Computed values

- tetragonal BaSr₄Te₅ (space group No. 139): r²SCAN and r²SCAN+rVV10 static permittivity 10.6
- corundum-type Co₄Nb₂O₉: r²SCAN+U and HSE06 static permittivity 18.1; vs lab value: static permittivity 16.4 (ceramic, at microwave frequency)
- orthorhombic RbFeF₄ (rubidium iron tetrafluoride) (space group No. 57): r²SCAN+U and HSE06 static permittivity 8.4
- tetragonal MnInAlS₄ (space group No. 82): r²SCAN and HSE06 static permittivity 7.8
- triclinic Ca₂Nb₂O₇ (calcium pyroniobate) (space group No. 2): r2SCAN meta-GGA static permittivity 10.3; vs lab value: Ca2Nb2O7 (monoclinic, P21): static permittivity 45 (constant strain, 11 component)
- tetragonal Sr₂Zn₃As₂O₂ (space group No. 139): r2SCAN meta-GGA static permittivity 22.7
- monoclinic Mn₂CrO₄ (space group No. 15): r²SCAN+U and HSE06 static permittivity 10.1
- tetragonal CuIn₄AlSe₈ (space group No. 111): r²SCAN and r²SCAN+rVV10 static permittivity 11.2
- rhombohedral Ba₆N₂Te₃ (space group No. 167): r²SCAN and r²SCAN+rVV10 static permittivity 20.1
- orthorhombic Sr₂BiGaS₅ (space group No. 36): r²SCAN and r²SCAN+rVV10 static permittivity 20.2
- orthorhombic AlPS₄ (aluminium thiophosphate) (space group No. 23): r²SCAN and r²SCAN+rVV10 static permittivity 5.2
- cubic MgCoCr₄O₈ (space group No. 216): r²SCAN+U and HSE06 static permittivity 9.1
- orthorhombic C₄H₆CuO₅ (space group No. 31): r²SCAN+rVV10 and HSE06 static permittivity 3.9
- double perovskite Y₂CoMnO₆: r²SCAN+U and HSE06 static permittivity 17.5; vs lab value: static permittivity 13 (polycrystal, 5 K, impedance analyser)
- rhombohedral BiInF₆ (space group No. 148): r2SCAN meta-GGA static permittivity 8.4
- CsICl2 (space group R-3m): r²SCAN and r²SCAN+rVV10 static permittivity 7.0
- Na3Li3In2F12 (space group Ia-3d): r2SCAN meta-GGA static permittivity 5.8
- monoclinic Pr₃Si₂O₈Cl (space group No. 15): r2SCAN meta-GGA static permittivity 12.1
- triclinic Bi₁₄WO₂₄ (space group No. 1): r2SCAN meta-GGA static permittivity 25.3
- monoclinic La₄N₂SeS₂ (space group No. 12): r²SCAN and r²SCAN+rVV10 static permittivity 19.6
- ZnGa2Se3S (space group P1): r2SCAN meta-GGA static permittivity 9.5
- monoclinic Y₄MnSe₇ (space group No. 8): r²SCAN+rVV10 and HSE06 static permittivity 27.7
- orthorhombic SrAu₂GeSe₄ (space group No. 23): r²SCAN and r²SCAN+rVV10 static permittivity 16.8
- Ca2ZrSe4 (space group Pbam): r²SCAN and r²SCAN+rVV10 static permittivity 55.0
- hexagonal Hg₃AsSe₄I (space group No. 186): r²SCAN and r²SCAN+rVV10 static permittivity 16.3
- monoclinic BaBi₂Ga₂O₇ (space group No. 5): r2SCAN meta-GGA static permittivity 10.2
- Ca2Al2SiO7 (space group P-421m): r2SCAN meta-GGA static permittivity 8.8; vs lab value: static permittivity 8.2 (gehlenite, 298 K, at 1 MHz)
- CdI2-type zirconium(IV) selenide: r²SCAN and r²SCAN+rVV10 static permittivity 40.1
- monoclinic Ba₂Ti₆O₁₁N₂ (space group No. 8): r2SCAN meta-GGA static permittivity 42.1
- monoclinic La₂TiVS₆ (space group No. 14): r²SCAN and PBEsol+U static permittivity 40.3
- α-KHF2 (space group I4/mcm): r2SCAN meta-GGA static permittivity 6.1
- triclinic Be₂(BO₃)(OH)·H₂O (space group No. 1): r²SCAN and r²SCAN+rVV10 static permittivity 5.2